Calculated properties

1. NiCo$_{2}$Ru$_{2}$ in P2/m: PBEsol+SOC net magnetization 0.7 μB per atom
2. Ca2AlCoO5 in P1: v2-sregTM (remark: not the ground state) net magnetization 0.3 μB per atom
3. CaOsRuO6 in P312: PBEsol+SOC net magnetization 0.0 μB per atom
4. cubic SnRuMn$_{2}$ in F$\bar{4}$3m, -1.5% (111) biaxial strain: LDA net magnetization 1.6 μB per atom
5. FePd2Cu in P4/mmm, -1.5% uniaxial strain along [001]: HISS (remark: doubtful: it relaxed to a cell whose proportions differ from the given one's by over 8%) net magnetization 0.9 μB per atom
6. Ni5Al in Cmmm: AM05 net magnetization 0.2 μB per atom
7. Fe$_{3}$Ge in Pm$\bar{3}$m: HSE net magnetization 2.1 μB per atom; vs expt.: saturation moment per atom 1.65 μB (cubic L1_2 (ε1), 0 K)
8. Mo3Co2Ni in P-6m2: OFR2 net magnetization 0.2 μB per atom
9. CuCo$_{2}$Ti$_{3}$ in P4/mmm, (001)-plane biaxial strain: +3%, cell clamped out of plane: GGA-PBEsol net magnetization 0.1 μB per atom
10. gadolinium vanadate in P4/nbm: HSE net magnetization 1.2 μB per atom
11. GaNiFeMn in Imm2: HSE net magnetization 1.7 μB per atom; vs expt.: GaNiFeMn (F-43m): saturation moment per atom 0.8625 μB (5 K, SQUID magnetometry)
12. Pd$_{9}$AlMn$_{2}$ in P$\bar{3}$m1: PBEsol+SOC net magnetization 0.7 μB per atom
13. Ag$_{4}$CuRh in Pmmm: N12 net magnetization 0.1 μB per atom
14. AgNi2VS4 in P-42m, +2.4% uniaxial strain along [110], other dimensions held: LDA net magnetization 0.2 μB per atom
15. Cd3Mn3S2Se4 in P-3m1: r²SCAN (remark: not the ground state) net magnetization 1.2 μB per atom
16. PdCoRuW in Pmmm: HSE net magnetization 0.4 μB per atom
17. RhCoCs$_{2}$S$_{4}$ in Imm2: AM05 net magnetization 0.2 μB per atom
18. B2 MnNi: LDA net magnetization 2.2 μB per atom
19. CuVTa$_{2}$ in P4$_{2}$/mmc: WC net magnetization 0.2 μB per atom
20. Mo3Rh2Co in P-6m2, at 8 GPa: PBEsol+SOC net magnetization 0.1 μB per atom
21. MnAl in Pm-3m, +2% biaxial strain in the (111) plane: LDA net magnetization 0.9 μB per atom
22. NiNbGe in F$\bar{4}$3m, with the lattice vectors of NbNiSn: GGA-PBEsol net magnetization 0.0 μB per atom
23. IrCoTa$_{2}$Zr$_{2}$Si$_{4}$ in C222: GGA-PBEsol net magnetization 0.1 μB per atom
24. CrIr3 in Pm-3m: WC net magnetization 0.3 μB per atom
25. MnAsSe$_{4}$ in P$\bar{1}$: HSE net magnetization 0.4 μB per atom
26. TiNi2Si2 in P4/mbm: SOGGA11 net magnetization 0.0 μB per atom
27. Cu$_{3}$Cr in Pm$\bar{3}$m: SCAN (remark: not the ground state) net magnetization 1.1 μB per atom
28. V$_{3}$Ti$_{2}$S$_{4}$Se$_{6}$ in P3m1: HSE net magnetization 0.2 μB per atom
29. zinc-blende manganese telluride: TPSS (remark: not the ground state) net magnetization 2.5 μB per atom
30. Pd$_{8}$MoCr in P4/m: GGA-PBEsol (remark: not the ground state) net magnetization 0.3 μB per atom
31. chromium silicon telluride in R$\bar{3}$: PBEsol+SOC net magnetization 0.6 μB per atom; vs expt.: saturation moment per atom 0.572 μB (single crystal, 2 K, SQUID magnetometry)
32. MnCuGdGe$_{2}$ in I$\bar{4}$m2: MVS net magnetization 2.2 μB per atom